Task: estimate the PBEsol result for the (111) surface of EuF2 (Fm-3m) (13.3 Å film) (remark: doubtful).
Answer: work function 1.78 eV

Q: What does vdW-DF-cx give for CuAgCo2(010) (Cm) (d_slab = 5.2 Å)?
A: The work function is 4.22 eV.

Q: What does PBEsol give for TiGeSb(100) (P4/nmm) (d_slab = 3.7 Å)?
A: The work function is 4.39 eV.

Q: What does r2SCAN give for the (001) surface of WMo (Imma) (18.0 Å film)?
A: The work function is 4.73 eV.

Task: estimate the LDA result for SnMgS2(110) (P4/mmm) (d_slab = 8.4 Å) (remark: doubtful: the k-mesh, or the interpolation on it, may be too coarse).
Answer: work function 3.85 eV

Q: What does r2SCAN give for the (110) surface of RuNiGe2 (P4/mmm) (6.4 Å film)?
A: The work function is 4.63 eV.

Q: What does PBEsol give for the (001) surface of CrNb2CN2 (Immm) (18.4 Å film)?
A: The work function is 3.51 eV.

Task: estimate the WC result for β-MoB(001) (d_slab = 7.7 Å).
Answer: work function 4.36 eV

Q: What does PBE give for the (10-10) surface of TiNbRu4Al2 (R-3m) (5.0 Å film)?
A: The work function is 4.19 eV.

Task: estimate the PBE result for a (010) surface slab of Ta2O5 (thickness ~13 Å, S replacing the outermost O atoms).
Answer: work function 4.19 eV

Q: What does PBE give for gamma′-AlCu3(100) (d_slab = 4.2 Å)?
A: The work function is 4.60 eV.

Q: What does PBE give for Mo2WNb2(110) (C2/m) (d_slab = 4.2 Å)?
A: The work function is 4.23 eV.

Q: What does PBEsol give for L12 Pt3Pd(111) (d_slab = 4.6 Å)?
A: The work function is 5.70 eV.

Q: What does optB88-vdW give for Co2CrSi(110) (Fm-3m) (d_slab = 7.9 Å)?
A: The work function is 4.69 eV.

Q: What does LDA give for NiRhAs(100) (P4/nmm) (d_slab = 3.6 Å)?
A: The work function is 4.87 eV.

Q: What does PBE give for Cu2CaSi2(100) (I4/mmm) (d_slab = 4.1 Å)?
A: The work function is 3.76 eV.

Task: estimate the PBE result for Heusler Co2FeGe(110) (Fm-3m) (d_slab = 8.1 Å).
Answer: work function 4.72 eV

Task: estimate the r2SCAN result for IrTe2(001) (C2/m) (d_slab = 9.0 Å).
Answer: work function 4.60 eV
Experimentally, IrTe2 (P-3m1) has a work function of 5.3 eV (single crystal, (001) face, 298 K, photoemission secondary-electron edge).

Q: What does PBE give for MoB4(110) (Immm) (d_slab = 7.6 Å)?
A: The work function is 5.01 eV.

Task: estimate the PBE+D3 result for SnInAu(0001) (R-3m) (d_slab = 15.3 Å).
Answer: work function 4.10 eV

Task: estimate the r2SCAN result for Cr2Ti3N5(100) (C2/m) (d_slab = 17.0 Å).
Answer: work function 3.74 eV

Task: estimate the PBE result for FeCo(11-20) (P-6m2) (d_slab = 6.2 Å) (remark: not the ground state).
Answer: work function 4.23 eV

Q: What does PBEsol give for a 2D slab of HfPbNP (R3m) (3L) (remark: doubtful)?
A: The work function is 5.21 eV.

Q: What does LDA give for a (101) surface slab of CuO (thickness ~8 Å, Se replacing the outermost O atoms)?
A: The work function is 5.05 eV.

Task: estimate the BLYP result for the (001) surface of rock-salt ScBi (Fm-3m) (11.9 Å film).
Answer: work function 3.66 eV

Task: estimate the vdW-DF result for rock-salt TiC(110) (d_slab = 15.3 Å).
Answer: work function 3.78 eV
Experiment gives it a work function of 3.7 eV ((110) face).

Q: What does PBEsol give for the (001) surface of MoO2 (Fd-3m) (4.1 Å film)?
A: The work function is 4.92 eV.
When MoO2 (P21/c) is measured, the work function is 5.9 eV (photoemission spectroscopy).

Q: What does PBE give for a (100) film of MnFeB2 (about 7 Å thick (on the ordered crystal's own axes), with Os for the outermost Fe)?
A: The work function is 4.74 eV.

Q: What does PBE give for the (111) surface of L12 ZrIr3 (Pm-3m) (4.6 Å film)?
A: The work function is 4.38 eV.

Q: What does PBE give for VLi2O3(010) (Cc) (d_slab = 12.7 Å)?
A: The work function is 4.73 eV.

Q: What does LDA give for a sheet of 1T-PtSe2 (P-3m1) (3 layers) (remark: doubtful)?
A: The work function is 4.92 eV.

Task: estimate the r²SCAN+rVV10 result for a 2D slab of C (Fmmm) (2L).
Answer: work function 4.33 eV
Measurements on C (graphene, P63/mmc) find a work function of 4.5 eV (monolayer, UPS).